[SOGGA] CsKIn2Pb2 in P4mm, +1.12% shear strain between [100] and [001]: calculated energy band gap = 0.00 eV
[vdW-DF-C09] SiTe in Cmc21: calculated energy band gap = 0.39 eV; vs measured: SiTe (amorphous): optical gap = 1.24 eV (mobility edge to mobility edge transition, pump-probe reflectivity)
[HSE06] hexagonal VCu2 in P6/mmm, #191: calculated energy band gap = 0.00 eV
[LDA] Hg3Zn2Se5 in R3m: calculated energy band gap = 0.00 eV
[SCAN] cubic KF in Fm-3m, #225, +1.6% biaxial strain in (111), no Poisson relaxation: calculated energy band gap = 6.70 eV; vs measured: unstrained KF (Fm-3m): band gap = 10.9 eV
[r2SCAN] monoclinic YCuTe2 in P2/m, #10: calculated energy band gap = 0.44 eV; vs measured: YCuTe2 (low-temperature trigonal, P-3m1): band gap = 0.6 eV (ceramic)
[HISS] orthorhombic ZrPtAg2 in Cmcm, #63, at the lattice parameters of ZrPtPd2: calculated energy band gap = 0.00 eV
[DD-PBE0] monoclinic CaGeTe2 in Pm, #6: calculated energy band gap = 1.15 eV
[LDA] tetragonal Zr2Ag3 in P4/nmm, #129, (100) biaxial strain, ε = -1%: calculated energy band gap = 0.00 eV
[HISS] monoclinic MgZnCdSe2Te in Cm, #8: calculated energy band gap = 1.90 eV
[r2SCAN] tetragonal LiSr2NSe in P4/mmm, #123, at the lattice parameters of LiSr2NTe: calculated energy band gap = 0.59 eV
[LDA] rhombohedral Pt3S4O2 in R3, #146: calculated energy band gap = 0.74 eV